Calculated properties

Crystal & Symmetry & experimental value & Method & Remark & Calculated band gap [eV] \\
\hline
tetragonal YSb$_2$O$_4$Cl & #123 & - & an optimally tuned hybrid with spin-orbit coupling & - & 2.0 \\
monoclinic TlAlSiS$_4$ & #3 & - & DFT (r2SCAN) & - & 2.4 \\
orthorhombic LiGe$_2$N$_3$ & #36 & band gap = 4.16 eV & DD-RSH-CAM with spin-orbit coupling & - & 5.1 \\
orthorhombic RhGa$_3$ & #63 & - & DFT (r2SCAN) & - & 0.0 \\
SnGeS2 & Pmc21 & - & hybrid DFT (HSE06) & - & 1.4 \\
cubic perovskite lead manganite & - & - & r²SCAN+U & - & 0.0 \\
tetragonal Cd$_2$SnS$_4$ & #121 & - & HSE06+D3 & - & 2.7 \\
trigonal Ca$_3$Pb$_2$Bi$_2$O$_{12}$ & #163 & - & r²SCAN+rVV10 & - & 1.7 \\
rhombohedral Pm$_2$SnI$_2$ & #166 & - & r²SCAN+rVV10 & 4f levels left out & 0.1 \\
monoclinic CdAl$_2$PoTe$_3$ & #8 & - & HSE06+D3 & - & 1.9 \\
Li2HfO3 & C2/c & - & hybrid DFT (HSE06) & - & 6.1 \\
orthorhombic AcSBr & #29 & - & hybrid DFT (HSE06) & - & 4.1 \\
KLiBi2O6 & R3 & - & HSE06+D3 & - & 1.1 \\
maricite-type AgMgVO$_4$ & - & - & r²SCANh & - & 3.6 \\
trigonal lead(II) iodate (Pb(IO$_3$)$_2$) & #147 & - & hybrid DFT (HSE06) & - & 4.3 \\
delafossite LuAgO$_2$ & - & - & hybrid DFT (HSE06) & - & 3.5 \\
trigonal PbBiTcO$_7$ & #147 & - & hybrid DFT (HSE06) & - & 3.1 \\
tetragonal CaBeO$_2$ & #122 & - & hybrid DFT (HSE06) & - & 6.7 \\
BiMn2O6 & P-31m & - & DFT (r2SCAN) & - & 0.0 \\
tetragonal RbCuH$_2$ & #123 & - & hybrid DFT (HSE06) & - & 2.0 \\
KLi2As & P63/mmc & - & DFT (r2SCAN) & - & 0.8 \\
cubic TiNiBi & #216 & - & hybrid DFT (HSE06) & - & 0.0 \\
cubic Tl$_3$SbS$_4$ & #217 & - & hybrid DFT (HSE06) & - & 1.9 \\
trigonal SrAlSiH & #156 & band gap = 0.63 eV (powder, optical absorption) & r²SCAN+rVV10 & - & 0.9 \\
PbCdI4 & C2/m & - & r²SCAN+rVV10 & - & 2.4 \\
monoclinic Ac$_2$C$_2$Te & #12 & - & hybrid DFT (HSE06) & - & 0.0 \\
tetragonal Pr$_2$Ni$_2$In & #127 & - & DFT (r2SCAN) & 4f levels left out & 0.0 \\
trigonal potassium scandium double molybdate (KScMo$_2$O$_8$) & #164 & - & hybrid DFT (HSE06) & - & 5.2 \\
PbTiO3 & Fd-3m & - & DFT (r2SCAN) & - & 0.0 \\
NaBi5Re2O16 & P-1 & - & hybrid DFT (HSE06) & - & 3.2 \\
orthorhombic La$_4$N$_2$S$_3$ & #58 & - & hybrid DFT (HSE06) & - & 1.9 \\
Na2Y8Au9 & I4/mmm & - & r²SCAN+rVV10 & - & 0.0 \\